Calculated properties

| Formula | Space group | Case | Method | Remark | Result | measured |
|---|---|---|---|---|---|---|
| Y4Rh3Pt9 | R-3 | - | r2SCAN | - | shear modulus G 66 GPa; E 178 GPa | - |
| Li2GeSe2S | Cmc21 | - | r2SCAN+rVV10 | - | calculated density 3.43 g cm⁻³; formation energy with respect to competing phases 17 meV atom⁻¹; atomisation energy per atom 3.55 eV/atom | - |
| Hf12N13 | No. 2 | - | r2SCAN | - | shear modulus G 171 GPa; E 421 GPa | - |
| PrPdTl | No. 189 | - | r2SCAN | - | calculated density 10.43 g cm⁻³; formation energy with respect to competing phases -39 meV atom⁻¹; DOS at the Fermi level 0.74 per eV per atom | - |
| calcium ferrite-type magnesium aluminate | - | (001) surface plane, against: GaN | r2SCAN | - | IE (semilocal DFT) 7.68 eV; semilocal electron affinity χ = E_vac − EC 1.40 eV | - |
| Ag7MgBeAl7Te16 | No. 3 | (100) surface plane | r2SCAN | - | surface energy 0.3 J/m2 | - |
| half-Heusler ScRhTe | - | - | r2SCAN+rVV10 | - | calculated density 7.48 g cm⁻³; formation energy with respect to competing phases -80 meV atom⁻¹; atomisation energy per atom 5.38 eV/atom | - |
| Rb6Mg2O5 | P42/mnm | - | HSE06 | - | cell volume per atom 23 Å3/atom | - |
| YNb3O6 | P-62m | - | HSE06 | - | calculated band-gap energy 1.9 eV | - |
| CsGdIn7Ga3Te12 | I222 | - | r2SCAN+rVV10 | - | calculated band-gap energy 0.3 eV | - |
| Ba4Te3Br | No. 139 | - | r2SCAN+rVV10 | - | shear modulus G 18 GPa; E 45 GPa | - |
| cubic cesium nitrate | - | - | r2SCAN | - | cell volume per atom 18 Å3/atom | CsNO3 (P31): volume 18.00 Å³/atom (diffraction) |
| NaNi17CuIn36Sn5 | No. 1 | - | r2SCAN | - | cell volume per atom 20 Å3/atom | - |
| Y2ZnSe4 spinel | - | - | r2SCAN+rVV10 | - | E_f -1.8 eV/atom | - |
| Sc6Mg6ReAu11Sn12 | No. 6 | - | PBEsol | - | cell volume per atom 22 Å3/atom | - |
| Ca12Ga8Al3Si12AsN36 | P1 | - | r2SCAN | - | calculated density 3.91 g cm⁻³; formation energy with respect to competing phases 45 meV atom⁻¹; atomisation energy per atom 5.23 eV/atom | - |
| ZrTc2 | No. 227 | - | r2SCAN | - | E_f -0.3 eV/atom | - |
| Ca2Al2SiO7 (C2AS) | No. 4 | - | an estimate of Ce³⁺'s light (PBEsol ΔSCF and a learned potential's force constants, scaled to measurement) | - | estimated Eem (Ce³⁺, 5d→4f) 3.09 eV | - |
| LuGaZrSn4O13 | No. 12 | - | HSE06 | - | calculated band-gap energy 3.7 eV | - |
| Ba6Ca6Mg(CO3)13 | No. 146 | - | r2SCAN | - | net magnetic moment μ 0.0 μ_B/atom | - |
| (As2H4)(H2S)6(As4S4)4 | No. 2 | - | DD-RSH-CAM with spin-orbit coupling | - | calculated band-gap energy 3.5 eV | - |
| Nb10O23 | No. 12 | - | r2SCAN | - | B0 188 GPa | - |
| Zn2AuAlS4 | R-3m | - | r2SCAN | - | shear modulus G 29 GPa; E 78 GPa | - |
| RbSc22C17 | P-1 | - | r2SCAN | - | cell volume per atom 16 Å3/atom | - |
| Ba3CdRu2O9 | No. 194 | - | HSE06 | - | calculated direct band gap 2.80 eV | - |
| rhombohedral sodium niobate | No. 161 | - | r2SCAN+rVV10 | - | electron effective mass for density of states calculations 3.11 m₀; hole density-of-states effective mass 15.63 m₀; minimum interband spacing to the next-higher band over near-edge electron states 0.00 eV; electron effective mass in the lightest direction 1.01 m₀; effective electron mass mn* in the direction of largest mass 1.43 m₀; energy separation between the CBM and the opposite-spin conduction band edge 0.00 eV | - |
| Ca2Fe2O5 (dicalcium ferrite) | No. 46 | - | r2SCAN | - | E_f -2.4 eV/atom | Ca2Fe2O5 (Pnma): formation enthalpy -2133.8 kJ/mol (298 K) |
| MgZn4S5 | No. 44 | - | r2SCAN | - | net magnetic moment μ 0.0 μ_B/atom | - |
| KBa15Fe8S32 | No. 8 | - | r2SCAN+rVV10 | - | E_f -1.6 eV/atom | - |
| Ag2HgGeSe2S2 | No. 1 | - | r2SCAN | - | calculated density 6.00 g cm⁻³; formation energy with respect to competing phases 6 meV atom⁻¹; atomisation energy per atom 2.90 eV/atom | - |
| GdSiBO5 | P21/c | - | r2SCAN | the magnetic order is undecided | maximum local magnetic moment 6.87 μB; magnetization 0.00 T; magnetic energy difference ΔE = E_other − EFM (lowest-energy other order) -1 meV per magnetic atom | - |
| CeHfN2 | No. 166 | - | r2SCAN | - | B0 197 GPa | - |